Simulation summary

We ran HSEsol on TiV3O8 (Cmmm, orthorhombic) and found that its highest spin moment of any atom is 0.828 μB.

As measured, SiO2 (amorphous) has an ionisation energy of 9.4 eV. We ran HSE06+D3(BJ) on alpha-quartz SiO2 (10-10) (5.7 Å thick film) and found that its IP is 9.9 eV.

When iron replacing molybdenum in NbMoS4 (P-6m2, hexagonal) (site fraction 1/4) is calculated with PBE+D3(BJ), the D(E) averaged from about 0.4 eV below to about 0.4 eV above EF is 0.510 states/eV per atom, the spin polarization around the Fermi energy is 9.85 %, the total spin magnetic moment of the cell is 1.563 μB and the highest spin moment of any atom is 1.225 μB.

When TlIn (11-20) (R-3m, rhombohedral) (5.2 Å thick film) is calculated with GGA-PBE, the D(E) averaged from about 0.2 eV below to about 0.2 eV above EF is 0.599 states/eV per atom.

We ran PW91 on a (010)-cut slab of Ga2AlAsSb2 (thickness ≈ 9 Å, indexed as {100} in the underlying tetragonal cell, N substituted for the outermost As) and found that its work function φ is 4.6 eV.

When oxygen replacing nitrogen in Ti2CN (Pmmn, orthorhombic) (site fraction 1/8) is calculated with GGA-PBEsol, the D(E) averaged from about 0.4 eV below to about 0.4 eV above EF is 0.296 states/eV per atom.

We ran GGA-PBEsol on the (10-10) surface of TiNb3Ru6Al2 (P-3m1) (3.8 Å film) and found that its D(E) averaged from about 0.2 eV below to about 0.2 eV above EF is 0.898 states/eV per atom.

We ran PBE+D3(BJ) on an ultrathin sheet of Bi2Te3 (R-3m, rhombohedral) (2L) and found that its cleavage energy Ecl is 0.5 J m-2.

In experiments on Au (Fm-3m), the mean surface energy is 1.4 J/m² (solid-vapor). We ran WC on face-centered cubic Au (111) (21.2 Å thick film) (remark: doubtful: it includes the strain energy of another functional's geometry) and found that its surface energy γ is 1.0 J m-2.

In the lab, bulk MoO3 (Pnma) shows a band gap of 2.8 eV (powder, diffuse reflectance). We ran rev-vdW-DF2 on an ultrathin sheet of ε-MoO3 (2L) and found that its calculated E_gap is 1.7 eV.

When Ti2CO (11-20) (R-3m, rhombohedral) (7.5 Å thick film) is calculated with GGA-PBEsol, the surface energy γ is 2.9 J m-2.

We ran GGA-PBE on Ga2PAs (Cm, monoclinic) and found that its cell volume per atom is 22 Å^3/atom.

When the (110) surface of CsCl-type LiPd (Pm-3m) (6.2 Å film) is calculated with revPBE, the D(E) averaged from about 0.2 eV below to about 0.2 eV above EF is 0.346 states/eV per atom.

When a neutral Nb vacancy in NbTi3Si4 (Pmmm) (32-atom cell, from the pure elements) is calculated with revPBE (remark: doubtful: it includes the strain energy of another functional's geometry), the formation energy E_f is 1.5 eV.

When rock-salt ScN is calculated with GGA-PBEsol, the Voigt–Reuss–Hill shear modulus is 166.8 GPa, the E_VRH is 397.1 GPa, the elastic tensor component C11 is 428.3 GPa, the elastic tensor component C12 is 106.2 GPa, the elastic tensor component C44 is 170.8 GPa and the Poisson's ratio (Voigt–Reuss–Hill average) is 0.190.

When Si2SnGe (P-4m2, tetragonal) is calculated with PET-OMAD-S (machine-learned potential), the compression modulus is 66 GPa.

We ran RPBE on a neutral Sn vacancy in Pb2SnS2Se (P3m1) (under +1% of biaxial strain in the (0001) plane, 24-atom cell, from the pure elements) (remark: doubtful: it includes the strain energy of another functional's geometry) and found that its formation energy E_f is 1.3 eV.

Experiment gives Ni (Fm-3m) a mean surface energy of 1.73 J/m². When γ-Ni (110) (11.0 Å thick film) is calculated with PET-OMat-S (machine-learned potential), the surface energy γ is 2.5 J m-2.

We ran GGA-PBEsol on a (001)-cut slab of TiO2 (thickness ~9 Å, Se replacing the outermost O atoms) and found that its EA is 5.0 eV.

We ran PBE0@PBE on MgCdTe2 (11-20) (P3m1, trigonal) (4.6 Å thick film) and found that its calculated E_gap is 4.1 eV.

We ran SCAN on AlIn2Ga3As6 (P31m, trigonal) and found that its cell volume per atom is 24 Å^3/atom.

We ran GGA-PBEsol on SiSn (0001) (P63/mmc, hexagonal) (hydrogen-terminated film, 13.8 Å thick) and found that its IP is 4.5 eV.

We ran LDA on HfGeO4 (Cmmm, orthorhombic) and found that its lowest Γ-point phonon frequency excluding acoustic modes (imaginary reported as negative) is 122.6 1/cm.

We ran r2SCAN+rVV10 on Cr2FeRuN (P4/mmm) (remark: doubtful) and found that its calculated E_gap is 0.0 eV.

When neutral interstitial lead in KPb2 (Fd-3m, cubic) (24-atom supercell) is calculated with GGA-PBE, the D(E) averaged from about 0.4 eV below to about 0.4 eV above EF is 0.449 states/eV per atom.

When Sc2InAlN4 (Pmm2, orthorhombic) is calculated with GGA-PBEsol, the orientationally averaged effective hole mass (harmonic average) is 0.577 m_0.

We ran LDA on an ultrathin sheet of GeSn2S3Se3 (Cm, monoclinic) (2L) and found that its average electron effective mass is 0.32 m_0.

We ran LDA on TaNbO4 (Pmmm, orthorhombic) and found that its cell volume per atom is 11 Å^3/atom.

We ran PET-OMat-S (machine-learned potential) on HfMoP2 (Imm2, orthorhombic) and found that its cell volume per atom is 16 Å^3/atom.

We ran GGA-PBEsol on GaAlNAs (P3m1, trigonal) and found that its cell volume per atom is 16 Å^3/atom.

We ran GGA-PBEsol on CrCS (100) (Pmn21, orthorhombic) (4.3 Å thick film) and found that its avg. NN distance rNN is 1.755 Å and its shortest nearest-neighbor distance is 1.685 Å.

We ran GGA-PBEsol on phosphorus replacing silicon in Y3Si2I (P-3m1, trigonal) (site fraction 1/8) and found that its D(E) averaged from about 0.4 eV below to about 0.4 eV above EF is 0.296 states/eV per atom.